crystal; symmetry; method; result; expt.
Ti₂WO₆; P-31m; r²SCAN+U; formation energy -2.8 eV per atom; -
LiThHg₂; Fm-3m; r2SCAN; net magnetic moment 0.0 μB per atom; -
AgZnGaTe₃; Cm; HSE06; calculated least direct gap 0.93 eV; -
AgAlO2; P63/mmc; r²SCAN0; calculated band gap 4.0 eV; AgAlO2 (Pna21): band gap 2.83 eV
VSO4; Cmcm; Boltzmann equation in the hybrid HSE06; "share of the lattice thermal conductivity that is tunnelling between modes at 300 K by the Boltzmann equation in HSE06 2.04 %; mean width of the phonons, as a share of their frequency, at 300 K by the Boltzmann equation in HSE06 1.23 %"; -
Li₂Cu₂MgSi₄O₁₂; P-1; r²SCAN+U; "shear modulus 58 GPa; Young's modulus 144 GPa"; -
orthorhombic gallium iron oxide(112) slab; -; r²SCAN+U; surface energy 1.4 J/m²; -
ordered Zr₀.₇₅Ti₀.₂₅O₂; I-42m; an optimally tuned hybrid with spin-orbit coupling; calculated band gap 5.5 eV; -